[SevenNet-l3i5 (machine-learned potential)] B₂InN₃ in C2/m (remark: doubtful: it includes the strain energy of another functional's geometry): heat of formation = -0.4 eV/atom
[optB88-vdW] GeSiSn in Cm, under biaxial strain of +1.6% in the (100) plane: N(E) within ~0.4 eV of E_F = 0.124 states/eV per atom, strain energy E_s = 4.333 meV/atom, mean in-plane stress σ_∥ (positive = tensile) = 1.587 GPa
[PBEsol] Ba₂HgMgO₄ in P4/mmm: volume = 18 Å³ per atom
[GFN1-xTB (tight binding)] titanium disulphide (TiS₂) in P3̄m1, under biaxial strain of +2% in the (0001) plane (remark: doubtful: it relaxed to a cell whose proportions differ from the given one's by over 8%): wavenumber of the lowest-lying optical phonon at the Brillouin zone centre (negative if imaginary) = 216.3 cm^-1
[SevenNet-0 (machine-learned potential)] CGe₃Pb₂Si₂ in Pm: volume = 24 Å³ per atom
[MACE-MPA-0 (machine-learned potential)] AgSSbSe in R3m: heat of formation = -0.1 eV/atom
[PBE] AlCu in P-1: N(E) within ~0.2 eV of E_F = 0.222 states/eV per atom
[PBEsol] S₄Se₃Zn₇ in R3m: heat of formation = -0.7 eV/atom
[PET-MAD-S 1.6 (machine-learned potential)] O₆Sr₂TiZr in I4/m: volume = 13 Å³ per atom
[PBE] CNa₆Te in R3̄m (remark: doubtful: it includes the strain energy of another functional's geometry): heat of formation = 0.2 eV/atom
[PBE] LaAl2Ge2 in P-3m1, -1.5% biaxial strain in the (0001) plane: theoretical band gap E_g = 0.0 eV [measured: unstrained LaAl2Ge2 (P-3m1): band gap 0 eV (a metal, no gap)]
[HSE06] high quartz (silicon(IV) oxide), under biaxial strain of +1.5% in the (112̄0) plane: theoretical lowest direct band-gap energy E_dir = 7.303 eV [measured: unstrained SiO2 (P42/mnm): optical gap 8.75 eV (single crystal, 290 K, optical absorption threshold)]
[LDA+SOC] VW₂ in Fmmm, under biaxial strain of +0.8% in the (001) plane: N(E) within ~0.2 eV of E_F = 0.525 states/eV per atom, mean magnitude of the group velocity on the Fermi surface = 6.315 10⁵ m/s
[PBE] Fe₁₇NdSm in R3m: heat of formation = 0.0 eV/atom
[SevenNet-0 (machine-learned potential)] NbO₆Sr₂Zr in P4/mmm (remark: without LO-TO splitting): maximum zone-center phonon frequency (no LO-TO splitting) = 692 cm^-1
[PBEsol] MoTi in R3̄m: N(E) within ~0.2 eV of E_F = 1.271 states/eV per atom, mean magnitude of the group velocity on the Fermi surface = 4.226 10⁵ m/s
[RPBE+SOC] Sn in Fm-3m, -2.4% uniaxial strain along [111]: theoretical band gap E_g = 0.0 eV [measured: unstrained Sn (Fd-3m): band gap 0 eV (at an unstated temperature)]
[r²SCAN] TiAl in P-6m2, -1.6% biaxial strain in the (11-20) plane: volume = 16 Å³ per atom
[PBEsol] zinc silicon nitride (ZnSiN₂) in P3m1, (0001) plane strained biaxially by +1.5%, remaining dimensions unchanged: mean nearest-neighbour distance = 1.794 angstrom, smallest first-neighbour distance of zinc = 1.952 angstrom, longest center-to-vertex distance in the Zn coordination polyhedron = 2.106 angstrom
[PBEsol] AgPtW₂ in Pmm2: volume = 15 Å³ per atom
[RPBE] AlCd₃InO₆ in R3m, same cell size and shape as Zn₃InAlO₆: theoretical lowest direct band-gap energy E_dir = 0.552 eV
[PBE] In3AlSb2As2 in R3m: volume = 31 Å³ per atom
[PBE] Be3ZnO3S in Pm: theoretical band gap E_g = 1.5 eV
[PBE] MgZn5S6 in R3: m_h* (harmonic average over directions) = 0.476 m₀